First-principles data

When CuGaAsCl (I2$_{1}$2$_{1}$2$_{1}$) is calculated with PET-OMAD-S (machine-learned potential), the volume is 21.5 Å3/atom. When Mn$_{4}$SnSiO$_{8}$ (I$\bar{4}$m2) is calculated with DFT (r2SCAN), the largest local spin magnetic moment μ$_{spin}$ is 4.500 μ_B. We ran DFT (PBE) on ZnSiO3 (C2/m) and found that its volume is 9.8 Å3/atom. Experimentally, ZnSiO3 (C2/c) has a volume of 11.05 Å³/atom (diffraction). When Ca$_{3}$In (Fm$\bar{3}$m) ((001)-plane biaxial strain: -1%) is calculated with MACE-MPA-0 (machine-learned potential), the volume is 31.7 Å3/atom. When WSTe (R3m) is calculated with vdW-DF-cx, the CBM effective mass is 0.47 m_0. We ran DFT (PBE) on Al4AsPSb2 (Pm) and found that its unit-cell parameter a is 5.889 Å, its length of lattice vector b is 4.186 Å, its c is 8.400 Å, its volumetric mass density is 3.667 g/cc, its nearest-neighbor distance averaged over all atoms is 2.490 Å and its angle β between the conventional lattice vectors a and c is 90.02 degrees. We ran DFT (PBEsol) on Sn$_{4}$PbGe$_{3}$ (Pm) and found that its formation energy from the elements is 0.09 eV per atom. We ran AM05 on MgHgZnTe$_{3}$ (Pm) (remark: doubtful: it includes the strain energy of another functional's geometry) and found that its total energy minus that of the P3m1 configuration in which 33% of pairs are unlike is 1.362 meV/atom. When TaPbSe$_{2}$ (P$\bar{6}$m2) (+6.75% shear deformation between [0001] and [1$\bar{1}$00]) is calculated with DFT (PBE), the theoretical band gap is 0.00 eV. Measurements on unstrained TaPbSe2 (P-6m2) find a band gap of 0 eV (a metal, no gap). When W3Mo5 (Cmm2) (+2.4% uniaxial strain along [100]) is calculated with PET-OMat-S (machine-learned potential), the volume is 16.1 Å3/atom. When Ba4CoTaO8 (Cmmm) is calculated with PBE+U, the largest local spin magnetic moment μ$_{spin}$ is 3.060 μ_B. We ran PET-MAD-S 1.6 (machine-learned potential) on OsRuAs4 (P2/m) and found that its lowest optical phonon frequency at Γ (imaginary shown as negative) is 130.7 cm⁻¹. We ran DFT (PBEsol) on BaSrZr$_{2}$O$_{6}$ (P4/mmm) and found that its volumetric mass density is 5.814 g/cc and its nearest-neighbor distance averaged over all atoms is 2.250 Å. We ran hybrid DFT (HSE06) on an atomically thin sheet of HgNiCl$_{4}$ and found that its theoretical band gap is 3.82 eV. When antiperovskite lithium oxybromide is calculated with GW (G0W0 from PBE), the theoretical direct band gap is 6.380 eV. When Cr$_{2}$PtSe$_{2}$Te$_{4}$ (P3m1) is calculated with DFT (PBEsol), the near-Fermi-level density of states (DOS, window half-width ≈ 0.2 eV) is 0.429 states/eV per atom, the spin polarisation near the Fermi level is 41.30 % and the largest local spin magnetic moment μ$_{spin}$ is 2.720 μ_B. When W2MoO9 (P-3m1) (+3% biaxial strain in the (0001) plane, other dimensions held) is calculated with DFT (PBE) (remark: doubtful: the gap is so narrow that the bands may be inverted), the CBM effective mass is 0.23 m_0. When an atomically thin sheet of MoS$_{2}$ (molybdenum disulfide) is calculated with PET-MAD-S 1.6 (machine-learned potential), the in-plane ⟨Y$_{2D}$⟩ is 126.4 N/m. When LaPtIn (P$\bar{6}$2m) is calculated with PET-MAD-S 1.6 (machine-learned potential), the volume is 23.9 Å3/atom. We ran DFT (r2SCAN) on Ga$_{8}$P$_{3}$As$_{2}$Sb$_{3}$ (P3m1) and found that its theoretical band gap is 0.00 eV. We ran DFT (r2SCAN) on ScAlO$_{3}$ (scandium aluminate) (Cm) ([100] axis strained uniaxially by -1.6%) (remark: doubtful) and found that its harmonic average of the effective mass of holes over crystal directions is 1.581 m_0. We ran DFT (PBE) on HfZrO$_{4}$ (HZO) (P$\bar{4}$m2) (remark: doubtful) and found that its static dielectric constant is 137.8. As measured, Hf0.5Zr0.5O2 (alloy, Pca21) has a static permittivity of 33.66 (at 100 kHz, 12 nm ALD ferroelectric film between TiN electrodes, annealed at 500 °C, from butterfly-shaped voltage sweep, capacitance-voltage). We ran DFT (PBE) on AuCu$_{2}$In$_{3}$ (P$\bar{3}$m1) and found that its volume is 21.0 Å3/atom. When BiPd (P6$_{3}$/mmc) ([1$\bar{1}$00] axis strained uniaxially by +1.6%) is calculated with DFT (PBEsol), the average transverse strain is -0.665 %. We ran GFN1-xTB (tight binding) on α-titanium (P6$_{3}$/mmc) and found that its modulus of rigidity (Hill average) is 55.90 GPa, its Young's modulus E in the Hill approximation is 149.4 GPa, its c$_{11}$ is 242.5 GPa, its c$_{12}$ is 119.1 GPa, its c$_{13}$ is 106.1 GPa and its c$_{33}$ is 227.7 GPa. In the lab, Ti (P63/mmc) shows a shear modulus of 44.8 GPa (99.0% Ti), a Young's modulus of 110 GPa (hcp), a C11 of 162.4 GPa (hcp, single crystal, 298 K), a C12 of 92 GPa (α, hexagonal close-packed, single crystal, 298 K, adiabatic), a C13 of 69 GPa (α, hexagonal close-packed, single crystal, 298 K, adiabatic) and a C33 of 180.7 GPa (single crystal, 300 K). When EuEr2O4 (Pnma) is calculated with PBE+U, the formation energy from the elements is -3.77 eV per atom. We ran PET-OMAD-S (machine-learned potential) on CrB-type strontium monosilicide (Cmcm) ((100)-plane biaxial strain: +1.2%) and found that its volume is 27.2 Å3/atom. Measurements on unstrained SrSi (Cmcm) find a volume of 27.64 Å³/atom (diffraction). We ran DFT (PBEsol) on LiTaO$_{3}$ (lithium tantalate) (R$\bar{3}$c) (at 16 gigapascals) and found that its theoretical band gap is 3.43 eV. In experiments on LiTaO3 (R3c) at ambient pressure, the band gap is 4.5 eV (UV absorption edge). When SrCaSn$_{2}$O$_{6}$ (P4/mmm) is calculated with hybrid DFT (HSE06), the theoretical direct band gap is 4.207 eV. We ran DFT (PBE) on CaF2-type nickel disilicide and found that its volume is 13.5 Å3/atom. Experimentally, NiSi2 (Fm-3m) has a volume of 13.17 Å³/atom (diffraction). We ran DFT (PBE) on ZrP$_{2}$ (zirconium diphosphide) (Pnma) and found that its volume is 16.8 Å3/atom. Experiment gives ZrP2 (Pnma) a volume of 16.69 Å³/atom (diffraction). When FeS (iron(II) sulfide) (P4/nmm) is calculated with rev-vdW-DF2, the bulk resistivity × MFP, basal plane is 13.25 10⁻¹⁶ Ω m² and the ρλ figure of merit for c-axis transport is 181.8 10⁻¹⁶ Ω m².